| Crystal | Space group | Functional | Volume [Å³/atom] | measured |
|---|---|---|---|---|
| CaHg2Se2S | Cmc2_1 | r2SCAN+rVV10 | 29.6 | - |
| Ag2SnSe2S | Cmc2_1 | r2SCAN+rVV10 | 26.0 | - |
| In2S3 (indium sulfide) | R-3c | r2SCAN meta-GGA | 22.3 | volume = 21.83 Å³/atom (diffraction) |
| MgBeSn2As4 | I-4 | r2SCAN+rVV10 | 24.6 | - |